Computed values

Ca$_{5}$Ni$_{2}$Sb [I4/mcm] by r2SCAN, harmonic -> lowest optical phonon at Γ (negative if imaginary) by r2SCAN 74 cm⁻¹, highest phonon at Γ without the LO shift by r2SCAN 241 cm⁻¹, lowest phonon among the waves that double the cell (negative if imaginary) by r2SCAN 39 cm⁻¹, most imaginary phonon (negative, or 0 if there is none) by r2SCAN 0 cm⁻¹, top of the phonon spectrum by r2SCAN 241 cm⁻¹, mean phonon frequency by r2SCAN 133 cm⁻¹
dolomite-type MnSn(BO$_{3}$)$_{2}$, (0001) face by r2SCAN+U -> surface energy 1.06 J/m2
Sc5HfN4 [C2/m] by r2SCAN meta-GGA -> phonon-limited resistivity at 300 K 34.5 μΩ cm
Rb$_{4}$Hf$_{3}$S$_{14}$ [C2/c] by r2SCAN+rVV10 -> volume 26.1 Å³/atom; vs measured: volume = 26.11 Å³/atom (153 K, diffraction)
CuIn$_{3}$P$_{2}$Se$_{2}$ [P$\bar{4}$m2], temperature: 300 by r2SCAN+rVV10 -> lattice thermal conductivity along c at 300 K by the Boltzmann equation in r2SCAN 7.77 W/(m K)
HfTaC [Pnma] by r2SCAN meta-GGA -> net magnetic moment 0.00 μB/atom
Zr$_{3}$TiGe$_{4}$O$_{12}$ [Pm] by r2SCANh -> calculated band gap 3.61 eV
Cu$_{2}$GaAlSe$_{4}$ [I$\bar{4}$] by derived from AMSET without the carriers' screening of phonons (r2SCAN's bands fitted to HSE06's, with spin-orbit coupling), and from the phonons' Boltzmann equation (r2SCAN) -> peak figure of merit with electrons at 600 K for the lattice scaled from 300 K 0.128
HfIr$_{2}$Zn [Fm$\bar{3}$m], (331) face by r2SCAN meta-GGA -> surface energy 2.52 J/m2
SrAl$_{3}$Si [I4mm] by phonons alone in r2SCAN, at 300 K -> mean free path of electrons at 300 K in r2SCAN, with any correction for spin-orbit coupling 8.0 nm, phonon-limited resistivity at 300 K 20.87 μΩ cm
Li$_{3}$DyP$_{2}$ [P$\bar{3}$m1] by a fit to the RPA's screening (on r2SCAN's bands) -> inverse range of the screening 1.22 Å⁻¹
Ag$_{2}$CdSiS$_{4}$ [I$\bar{4}$] by HSE06 hybrid DFT -> calculated least direct gap 2.68 eV; vs measured: Ag2CdSiS4 (Pmn21): band gap = 2.56 eV (powder, diffuse reflectance)